First-principles data

[PBEsol] alpha-quartz SiO2 [P3121], (0001) surface, 5.5 Å film: electron affinity χ = 4.91 eV; vs observed: SiO2 (amorphous): electron affinity 0.9 eV (300 K, approximate)
[r²SCAN+SOC] AlIn₃NSb₃ [R3m, rhombohedral], silicon-for-nitrogen substitution (Si_N), +1.2% biaxial strain in the (0001) plane (indexed on the ordered cell), 1 in 4 (remark: doubtful: it includes the strain energy of another functional's geometry): substitutional energy = -0.44 eV
[PBE] NiSb2 [Pnnm], Pb substituting for Sb, 1 in 16: substitutional energy = 0.40 eV
[PBEsol] HfZrTiN3 [P3m1], neutral Zr-on-Ti antisite, 24-atom cell: average outward movement of the atoms coordinating the defect site = 0.055 Å, maximum host-atom displacement = 0.060 Å
[PBEsol] VW₂CN₂ (010) surface [Amm2, orthorhombic], t_film = 8.5 Å: average DOS within approximately ±0.2 eV of the Fermi level = 0.455 states/eV per atom
[MACE-MPA-0 (machine-learned potential)] rhombohedral elemental bismuth: cell volume per atom = 37.0 Å3/atom; vs observed: volume 35.07 Å³/atom (78 K, diffraction)
[SevenNet-0+D3(BJ) (machine-learned potential)] ordered Mg₀.₅Zn₀.₅Cl₂ [C2/m, monoclinic]: Voigt–Reuss–Hill shear modulus = 11.66 GPa, Young's modulus (Voigt–Reuss–Hill average) = 29.78 GPa
[PBE+D3(BJ)] TiSnSe₄ [P2/m, monoclinic], 2D slab, 1-layer slab: cleaving energy = 0.42 J/m²
[PBEsol] ScGaO₃ (100) surface [C2/m, monoclinic], t_film = 6.3 Å: ionization energy = 6.69 eV
[PBE] chalcopyrite CdSnP2 [I-42d]: maximum phonon frequency at Γ (simulation cell) = 326.5 cm-1
[r2SCAN] Laves phase Mg₂Cu₃Si: a-axis lattice constant = 4.978 Å, cell parameter along the c axis = 7.812 Å, calculated density = 5.296 g/cm3, mean nearest-neighbor separation = 2.560 Å, min. internuclear distance = 2.433 Å; vs observed: a = 5, c = 7.87 Å (MgZn2 type (C14))
[PBE] Ni₃Sn₄ (001) surface [C2/m, monoclinic], t_film = 5.1 Å: E_vac − EF = 4.33 eV
[PBE+D3(BJ)] AlGa₇P₇Sb [Cm, monoclinic]: cell volume per atom = 21.5 Å3/atom
[PET-OMAD-S+D3(BJ) (machine-learned potential)] HfSn₂S₆ [C2/m, monoclinic], 2D slab, 1-layer slab: cleaving energy = 0.52 J/m²
[PBE] Ge₅Si (100) surface [Imm2, orthorhombic], 8.0 Å film with H-terminated surfaces: electron affinity χ = 3.34 eV
[AM05] CuSn₄ (110) surface [Ccce, orthorhombic], t_film = 8.5 Å: E_vac − EF = 3.89 eV